First-principles data

PET-OMAD-S (machine-learned potential) gives Ti3MoAl2 in P-3m1 (-1.5% uniaxial strain along [0001]) an energy relative to the unstrained cell of 2.427 meV/atom and a uniaxial stress, positive in tension of -3.310 GPa.
GLLB-SC predicts that MgHg2S3 in Cm has a hole mass (harmonic mean over directions) of 0.339 m_e.
HSE06 predicts that BaCaV2O7 in C2 has a volume of 16 Å³/atom.
r2SCAN predicts that Ta2Ir5Mn in Amm2 has a density of states within about 0.2 eV of the Fermi level of 0.404 states/eV per atom, a spin polarisation near the Fermi level of 11.13 % and a largest spin moment on one atom of 3.502 μB.
GW (G0W0 from PBE) predicts that ordered Zr0.5Ti0.5S2 in I-4 has a calculated band gap of 2.8 eV.
PBEsol+DMFT predicts that In4CuO7 in C2/m (at 8 GPa) has a largest lasting moment of a d shell in the paramagnet of 0.749 μB and a largest instantaneous moment of a d shell of 0.905 μB.
r2SCAN predicts that spinel MgV2O4 in Fd-3m (remark: not the ground state) has a density of states within about 0.4 eV of the Fermi level of 0.512 states/eV per atom, a spin polarisation near the Fermi level of 99.58 % and a largest spin moment on one atom of 1.850 μB. As measured, it has an ordered moment of 0.47 μB (for V, the component along c, at a low temperature, by neutron diffraction, on a single crystal).
MS1 gives Zr3MoC4 in I4/mmm a formation energy of -0.6 eV/atom.
r2SCAN+D3(BJ) gives H6SeSBr2 in R3m (+1% biaxial strain in the (0001) plane) (remark: doubtful: it relaxed to a cell whose proportions differ from the given one's by over 8%) a volume of 16 Å³/atom.
TASK gives alpha-nitrogen (N) a calculated smallest direct gap of 8.594 eV. In experiments on N2 (Pa-3), the optical gap is 8.5 eV (film, 6 K, VUV absorption).
r2SCAN predicts that CuHg2AlTe4 in Pmn21 (-3% uniaxial strain along [100]) has an onset of strong absorption (10 per μm) of 1.815 eV, a reflectance at 589 nm of 37.65 %, a refractive index at 589 nm of 3.835, an extinction coefficient at 589 nm of 1.107, a refractive index at 193 nm of 1.581 and an extinction coefficient at 193 nm of 2.082.
MACE-MPA-0 (machine-learned potential) predicts that Cu2HgGeOTe3 in Cm has a volume of 25 Å³/atom.